compound; space group; theory; mean atomic volume [A^3/atom]; measured
Mn3Pt; P6_3/mmc; DFT (r2SCAN); 15; Mn3Pt (Pm-3m): volume = 14.08 Å³/atom (diffraction)
Li2Pt3O7; C2/m; DFT (r2SCAN); 11; -
pyrite-type MnSe2; -; hybrid DFT (HSE06); 22; volume = 22.02 Å³/atom (diffraction)
Li5Ni2Fe2O10; C2; r2SCAN+U; 9; -
PbF4; I41/a; DFT (r2SCAN); 13; PbF4 (I4/mmm): volume = 14.48 Å³/atom (diffraction)
MnF3; P6_322; DFT (r2SCAN); 12; MnF3 (C2/c): volume = 12.55 Å³/atom (diffraction)
Hf3Ni2PtSn3; Imm2; DFT (r2SCAN); 20; -
ScTh2PSe4; C2/c; r2SCAN+rVV10; 25; -
IrAlSi; C2/m; DFT (r2SCAN); 15; -
(PHI3)(PO2I2); P1; optB86b-vdW; 33; -
CsPO3; Pnma; DFT (r2SCAN); 20; -
FeHfO3; R-3; DFT (PBE); 12; -
TlYS2; R-3m; r2SCANh; 26; -
KFeF3; I4/mcm; r2SCAN+U; 14; KFeF3 (Pm-3m): volume = 13.98 Å³/atom (diffraction)
KCrBr3; P-1; r2SCAN+rVV10; 29; -
NaAuF4; I4/mcm; DFT (r2SCAN); 14; volume = 13.90 Å³/atom (diffraction)